First-principles data

CoIrGeSi3 (R3m, #160)
functional: MACE-MPA-0 (machine-learned potential)
remark: without LO-TO splitting
ω_max(Γ): 351 cm-1

C14H8S2 (P21/c)
functional: rVV10
calculated lowest direct bandgap: 2.530 eV
expt.: optical gap = 3.25 eV (powder, absorption edge in diffuse reflectance)

N (Immm, #71), at 1.5 GPa
functional: vdW-DF-cx
remark: doubtful
hole eff. mass (directional harmonic avg.): 3.958 m_e

Sn3SeTe2 (I4/mmm, #139), at 3 GPa
functional: DFT-r2SCAN
unit-cell edge length a: 4.349 Å
c-axis lattice parameter: 18.40 Å
crystallographic density D_x: 6.588 g/cm^3
average nearest-neighbor distance: 3.013 Å
⟨d_NN⟩ (Sn site, 6-fold coordination): 3.074 Å

ZrPtNi3Pd (Cm), Cm order with 33% unlike pairs
functional: DFT-PBEsol
average DOS within approximately ±0.4 eV of the Fermi level: 1.060 states/eV per atom
relative energy vs. R3m ordering: 9.572 meV/atom

C6Cl4S4 (P21/c, #14), -1.2% uniaxial strain along [001]
functional: rVV10
volume per atom: 19 Å3/atom

Co4Mg3Ge (P4/mmm, #123), at 10 GPa
functional: DFT-PBEsol
volume per atom: 12 Å3/atom

MgCdZnSe3 (P63mc, #186), at 3 GPa
functional: DFT-PBEsol
m_e*: 0.11 m_e

Co3AgAl4 (P4/mmm, #123), at 3 GPa
functional: DFT-r2SCAN
volume per atom: 12 Å3/atom

Co3Mo2Al (P4/mmm)
functional: DFT-PBEsol
remark: without LO-TO splitting
ω_max(Γ): 362 cm-1

C6H11AuCl2S3 (P212121), +2% uniaxial strain along [001]
functional: r²SCAN+D3(BJ)
hole eff. mass (directional harmonic avg.): 4.943 m_e
strain energy: 0.262 meV/atom
uniaxial stress (+ tensile, − compressive): 0.331 GPa

In2S3 (R-3c, #167), +1% uniaxial strain along [11-20], other dimensions held
functional: PET-OMAD-S (machine-learned potential)
strain energy: 0.821 meV/atom
uniaxial stress (+ tensile, − compressive): 1.188 GPa